ZrCd<sub>3</sub> (space group Pm-3m, #221) by r2SCAN meta-GGA => density of states within about 0.2 eV of the Fermi energy 0.777 states/eV per atom, mean carrier speed at the Fermi energy 4.134 10⁵ m/s, G<sub>H</sub> 33.46 GPa, polycrystalline Young's modulus (Hill) 88.83 GPa, elastic constant C<sub>11</sub> 106.3 GPa, elastic constant C<sub>12</sub> 75.56 GPa
C<sub>2</sub>H<sub>5</sub>N<sub>7</sub>O<sub>4</sub> (space group P2<sub>1</sub>/c, #14), at a pressure of 1.5 GPa by CHGNet 0.3.0+D3(BJ) (machine-learned potential) (remark: doubtful: it relaxed to a cell whose proportions differ from the given one's by over 8%) => volume 9 Å^3/atom [experiment: C2H5N7O4 (P21/c) at ambient pressure: volume = 9.37 Å³/atom (153 K, diffraction)]
NbV2Se4Te2 (space group P3m1) by r2SCAN+D3(BJ) => density of states within about 0.2 eV of the Fermi energy 0.382 states/eV per atom, spin polarization around the Fermi energy 15.69 %, largest local magnetic moment (spin contribution) 1.158 μB
V<sub>2</sub>CrS<sub>4</sub>Se<sub>2</sub> (space group P3m1, #156) by vdW-DF-C09 => net spin moment 0.2 μB/atom
simple cubic silicon, (001)-plane biaxial strain: +2.25%, cell clamped out of plane by r2SCAN meta-GGA (remark: doubtful: the k-mesh, or the interpolation on it, may be too coarse) => elastic strain energy 13.97 meV per atom, mean in-plane stress σ<sub>∥</sub> (positive = tensile) 5.523 GPa
YRu3AlSn (space group P63/mmc), +3.6% biaxial strain in the (0001) plane by MACE-MPA-0 (machine-learned potential) => volume 19 Å^3/atom
Sn<sub>4</sub>Te<sub>3</sub>Se (space group Pm-3m, #221) by rMS-RPBEl => volume 31 Å^3/atom
La2YScO6 (space group P21/c), -0.8% biaxial strain in the (001) plane by MACE-MPA-0+D3(BJ) (machine-learned potential) => volume 14 Å^3/atom
Ag<sub>5</sub>PO<sub>4</sub>F<sub>2</sub> (space group Amm2, #38), -1.5% [100] uniaxial strain by SOGGA => elastic strain energy 0.625 meV per atom, tension-positive uniaxial stress -1.033 GPa
NbAl<sub>8</sub> (space group I4/mmm, #139) by rev-vdW-DF2 => volume 17 Å^3/atom
tin(IV) sulfide (space group P4<sub>2</sub>/nmc, #137) by r2SCAN+D3(BJ) => G<sub>H</sub> 14.61 GPa, polycrystalline Young's modulus (Hill) 37.43 GPa, elastic constant C<sub>11</sub> 106.0 GPa, elastic constant C<sub>12</sub> 3.53 GPa, elastic constant C<sub>13</sub> 16.21 GPa
Sn2PtS6 (space group C2/m), -1.5% biaxial strain in the (001) plane by PET-OMat-S+D3(BJ) (machine-learned potential) => elastic strain energy 2.587 meV per atom, mean in-plane stress σ<sub>∥</sub> (positive = tensile) -1.388 GPa
CaV2Se4 (space group Pnma) by DFT (PBEsol) => volume 20 Å^3/atom
Sr<sub>2</sub>IrGe (space group R3m, #160) by DFT (PBEsol) => density of states within about 0.2 eV of the Fermi energy 0.858 states/eV per atom, G<sub>H</sub> 10.11 GPa, polycrystalline Young's modulus (Hill) 27.13 GPa, elastic constant C<sub>11</sub> 81.29 GPa, elastic constant C<sub>12</sub> 41.68 GPa, elastic constant C<sub>13</sub> 7.60 GPa
Pb<sub>6</sub>SSe<sub>4</sub>Te (space group P3m1, #156), -2.4% equibiaxial strain in (0001) by HSE06 hybrid DFT => computed VBM–CBM gap 0.4 eV
AgRuNi<sub>2</sub>C (space group P4/mmm, #123) by MACE-MPA-0 (machine-learned potential) => volume 12 Å^3/atom